DFT results

When CaCuSb (P6₃/mmc) is calculated with DFT-r2SCAN, the density is 5.340 g/cm³, the mean distance to the nearest neighbour is 2.801 Å, the lattice constant a is 4.432 Å, the lattice constant c is 8.240 Å and the mean distance from the Sb site to its 3 nearest neighbours is 2.559 Å. Experimentally, CaCuSb (P63/mmc) has a = 4.451, c = 8.146 Å (diffraction).
We ran DFT-r2SCAN on tetragonal TlInTe2 (I4/mcm) and found that its density is 6.990 g/cm³, its mean distance to the nearest neighbour is 3.035 Å, its lattice constant a is 8.658 Å, its lattice constant c is 7.281 Å and its mean distance from the Te site to its 2 nearest neighbours is 2.833 Å. Measurements on it find a = 8.478, c = 7.186 Å (diffraction).